r2SCAN+D3(BJ) run on C6H12Te2 in P-1, #2, keeping the C6H12Se2 lattice (remark: doubtful) finished: hole mass (harmonic mean over directions) = 2.646 m_e
MGGAC run on Sn4S3Te in Cmmm, on the lattice of Pb4S3Te finished: computed band gap = 0.0 eV
rMS-RPBEl run on Ga2AlN2P in P3m1, #156 finished: density of states within about 0.2 eV of the Fermi level = 0.066 states/eV per atom
PET-OMat-S (machine-learned potential) run on YPd2Sb in P6_3/mmc, #194 finished: lowest optical phonon at the zone centre (negative if imaginary) = 61.69 cm⁻¹
HSE run on GaIn5As3Sb3 in Pmm2, #25, uniaxial [100] strain of +3.6%, laterally clamped finished: computed smallest direct gap = 0.207 eV
r²SCAN run on RuCo2NiRh2Al6 in Pmm2, #25 finished: volume = 12 Å³ per atom
GGA-PBEsol run on Sc2Hg3Sb4 in P-43m, #215 finished: electron effective mass = 0.40 electron masses
DFT-LDA run on CsLiZrF6 in P-31c, #163 (remark: doubtful: it includes the strain energy of another functional's geometry) finished: energy relative to the P312 order = -0.235 meV/atom
GGA-PBEsol run on Ta7Co6 in R-3m, #166 finished: density of states within about 0.4 eV of the Fermi level = 1.034 states/eV per atom
r²SCAN run on RuRhCo2Al4 in I4/mmm, #139, +1.5% biaxial strain in (001), no Poisson relaxation finished: mean distance to the nearest neighbour = 2.531 Å, shortest distance from Ru to its first shell of neighbours = 2.567 Å, longest distance from Ru to its first shell of neighbours = 2.567 Å
HSE run on Al4SiC4 in P63mc, -1% uniaxial strain along [0001] finished: mean transverse strain = 0.110 %
rSCAN run on Ni3AuSn2 in P3m1, #156 (remark: doubtful: it includes the strain energy of another functional's geometry) finished: energy relative to the P6/mmm order with 67% unlike pairs = -20.30 meV/atom
rSCAN run on Cr3C2 in P4/mbm, #127, under biaxial strain of +1% in the (110) plane finished: density of states within about 0.2 eV of the Fermi level = 0.897 states/eV per atom
MACE-MPA-0 (machine-learned potential) run on trirutile Ta2VO6 (remark: not the ground state) finished: volume = 12 Å³ per atom; vs observed: volume 11.05 Å³/atom (diffraction)
PET-MAD-S 1.6+D3(BJ) (machine-learned potential) run on In4GaB2P7 in Imm2, #44, under biaxial strain of +3% in the (010) plane finished: volume = 21 Å³ per atom
r2SCAN+SOC run on Zr4BN3 in Pm-3m, #221 finished: density of states within about 0.2 eV of the Fermi level = 0.300 states/eV per atom